First-principles data

At the LAK level, TiWCSi (space group R3m) shows a DOS within ~0.2 eV of E<sub>F</sub> of 0.688 states/eV per atom and a ⟨v<sub>F</sub>⟩ of 3.971 10⁵ m/s. At the PBE+D3(BJ) level, intermetallic Li<sub>3</sub>Cd (space group Fm-3m) shows a DOS within ~0.2 eV of E<sub>F</sub> of 0.425 states/eV per atom and a ⟨v<sub>F</sub>⟩ of 8.045 10⁵ m/s. According to LDA+SOC, intermetallic Be<sub>3</sub>In (space group P-6m2) has a DOS within ~0.2 eV of E<sub>F</sub> of 0.302 states/eV per atom. According to DFT-PBEsol, bcc nickel has a DOS within ~0.2 eV of E<sub>F</sub> of 1.761 states/eV per atom, a ⟨v<sub>F</sub>⟩ of 2.513 10⁵ m/s, a spin polarization near the Fermi level of -68.58 % and a maximum spin magnetic moment on a single atom of 0.588 Bohr magnetons. As measured, Ni (Fm-3m) has an ordered moment of 0.6 μB (for Ni, reduced to saturation at 0 K).